With PBEsol, we obtain for GdGeO in No. 12 a V/N of 17.9 A^3/atom.

Calculations on NbNi2In in No. 225 with PET-OMat-S (machine-learned potential) yield a V/N of 14.8 A^3/atom.

Calculations on GeSiC2 in No. 160 with LDA yield a V/N of 11.4 A^3/atom.

With r2SCAN+D3(BJ)-ATM+SOC, we obtain for CsCaP in No. 129 (external pressure of 4 GPa) a V/N of 30.3 A^3/atom.

Calculations on W2MnCo3Ga2 in No. 107 with MACE-MPA-0 (machine-learned potential) yield a V/N of 12.6 A^3/atom.

Calculations on Hf2N2S in No. 164 (+0.75% [0001] uniaxial strain) with PET-MAD-S 1.6 (machine-learned potential) yield a V/N of 14.2 A^3/atom.

With r2SCAN+rVV10, we obtain for Pt3S2Se4 in No. 156 a V/N of 20.3 A^3/atom.

With SG4, we obtain for Y2CuAl3 in No. 156 a V/N of 20.1 A^3/atom.

With CHGNet 0.3.0 (machine-learned potential), we obtain for CrAu4 in No. 12 a V/N of 17.5 A^3/atom.

With HISS, we obtain for InZr2N3 in No. 12 a V/N of 12.0 A^3/atom.

With rigid-ion Morse (force field), we obtain for Ruddlesden-Popper Ba2SnO4 in No. 139 (+3% [100] uniaxial strain) a V/N of 16.6 A^3/atom. Measurements on unstrained Ba2SnO4 (I4/mmm) find a volume of 16.17 Å³/atom (diffraction).

Calculations on MgPb4S5 in No. 71 with r2SCAN yield a V/N of 25.0 A^3/atom.

Calculations on Mo2IrNi in No. 47 with MACE-MPA-0 (machine-learned potential) yield a V/N of 14.0 A^3/atom.

With PBEsol, we obtain for Mn2N in No. 194 (external pressure of 2 GPa) a V/N of 8.4 A^3/atom.

With PBEsol, we obtain for Be3ZnSe4 in No. 215 (external pressure of 2.5 GPa) a V/N of 17.6 A^3/atom.

With HSE06, we obtain for NbWRuNi in No. 2 a V/N of 14.2 A^3/atom.